{"compound": "Ca2Ag7", "space_group": "Cmcm", "experiment": "formation enthalpy -169 kJ/mol (by solution calorimetry)", "method": "DFT-r2SCAN", "enthalpy of formation [eV per atom]": -0.22}
{"compound": "Ag2BeGeSe4", "space_group": "I-4", "method": "r2SCAN+rVV10", "elongation of the crystal's equilibrium form": 1.06, "flatness of the Wulff polyhedron": 1, "area-averaged γ of the equilibrium crystal shape (ECS) [J/m²]": 0.53, "5 nm particle formation energy [eV per atom]": -0.300, "particle sphericity from the Wulff construction": 0.93, "proportion of the equilibrium crystal habit covered by {001} faces [%]": 0.0}
{"compound": "CuIn2PS2", "space_group": "I-4m2", "method": "DFT-HSE06", "computed minimum direct band gap [eV]": 1.01}
{"compound": "wurtz-stannite AgCd2GaS4", "method": "r2SCAN+U, scaled to measurement", "r²SCAN+U emission energy Eem of Mn²⁺ [eV]": 2.28}